Computed values

Q: What does DFT-PBE give for a P_Se center (next to 1 Cd and 3 Zn) in ordered Cd0.25Zn0.75S0.5Se0.5 (P3m1) (doped with 25% phosphorus)?
A: The lattice parameter a is 3.988 Å, the unit-cell edge length c is 13.29 Å, the mean dopant–neighbour distance over the 4 closest atoms is 2.454 Å and the change in average atomic volume is -1.867 %.

Q: What does DFT-PBEsol give for ordered Ga0.5Al0.5Sb0.25As0.75 (C2)?
A: The lattice parameter a is 8.189 Å, the b-axis length is 11.58 Å and the unit-cell edge length c is 4.090 Å.

Task: estimate the DFT-r2SCAN result for an O_C center (site 1 of 8) in ordered HfTa1.5Nb1.5C4 (Cm) (doped with 6.25% oxygen).
Answer: lattice parameter a 20.91 Å, b-axis length 3.190 Å, unit-cell edge length c 5.525 Å, mean dopant–neighbour distance over the 6 closest atoms 2.355 Å and change in average atomic volume -0.010 %

Q: What does DFT-PBEsol give for S substituting for As in Mg3AsSb (Pm) (1 in 6)?
A: The lattice parameter a is 4.409 Å, the b-axis length is 4.594 Å, the unit-cell edge length c is 6.445 Å, the mean dopant–neighbour distance over the 6 closest atoms is 2.829 Å and the change in average atomic volume is -0.470 %.

Q: What does DFT (LDA) give for a Si_Sb center (site 2 of 2) in In4NSb3 (Amm2) (doped with 8.33% silicon)?
A: The lattice parameter a is 4.219 Å, the b-axis length is 8.603 Å, the unit-cell edge length c is 12.12 Å, the mean dopant–neighbour distance over the 4 closest atoms is 2.562 Å and the change in average atomic volume is -1.772 %.

Q: What does DFT-PBE give for Mg substituting for Sc in La3ScGe3 (P-6m2) (1 in 4)?
A: The lattice parameter a is 4.674 Å, the unit-cell edge length c is 10.62 Å, the mean dopant–neighbour distance over the 3 closest atoms is 2.675 Å and the change in average atomic volume is -0.553 %.

Task: estimate the DFT-PBEsol result for Al2AsSb (P3m1).
Answer: lattice parameter a 4.171 Å and unit-cell edge length c 20.64 Å

Task: estimate the DFT-r2SCAN result for MoO12Re3 (P4/mmm).
Answer: lattice parameter a 5.312 Å and unit-cell edge length c 7.511 Å

Task: estimate the DFT (LDA) result for a P_Si center (site 6 of 7) in ordered Ge0.3Si0.7 (Cm) (substituted fraction x = 1/21).
Answer: lattice parameter a 12.74 Å, b-axis length 3.869 Å, unit-cell edge length c 9.398 Å, mean dopant–neighbour distance over the 4 closest atoms 2.326 Å and change in average atomic volume -0.828 %

Task: estimate the DFT-PBE result for a Ga_Fe center in CoFePd2 (Pmmm) (substituted fraction x = 1/8).
Answer: lattice parameter a 2.700 Å, b-axis length 3.750 Å, unit-cell edge length c 5.409 Å, mean dopant–neighbour distance over the 12 closest atoms 2.719 Å and change in average atomic volume 0.394 %

Q: What does DFT-r2SCAN give for O2Ru (P4_2/mnm)?
A: The lattice parameter a is 4.482 Å and the unit-cell edge length c is 3.114 Å.
Experimentally, it has a = 4.492, c = 3.107 Å (rutile, Guinier X-ray diffraction).

Task: estimate the DFT-PBE result for transjordanite (Ni2P).
Answer: lattice parameter a 5.881 Å, unit-cell edge length c 3.364 Å, density 7.335 g/cc, mean distance to the closest neighbouring atom 2.261 Å and mean bond length at the Ni site for 4-fold coordination 2.337 Å
In experiments on it, a = 5.893, c = 3.402 Å (powder X-ray diffraction) and the density is 7.2 g/cm³ (pycnometry).

Q: What does DFT-r2SCAN give for Ga3AlAs4 (P-42m) (under -1.2% of biaxial strain in the (001) plane)?
A: The lattice parameter a is 5.612 Å and the unit-cell edge length c is 5.721 Å.

Q: What does DFT-r2SCAN give for a K_Cs center in Cs2MnTe2 (C2/c) (substituted fraction x = 1/12)?
A: The lattice parameter a is 10.71 Å, the b-axis length is 15.33 Å, the unit-cell edge length c is 7.138 Å, the mean dopant–neighbour distance over the 10 closest atoms is 3.950 Å and the change in average atomic volume is -1.252 %.

Q: What does DFT-PBE give for ordered Sn0.25Ge0.75Se0.5Te0.5 (Pm)?
A: The lattice parameter a is 6.080 Å, the b-axis length is 4.176 Å, the unit-cell edge length c is 8.608 Å, the density is 5.708 g/cc, the mean distance to the closest neighbouring atom is 2.762 Å and the ∠(a, c) of the conventional cell is 93.74 deg.

Q: What does DFT-r2SCAN give for Ga5N6Sc (R3)?
A: The lattice parameter a is 5.621 Å and the unit-cell edge length c is 15.58 Å.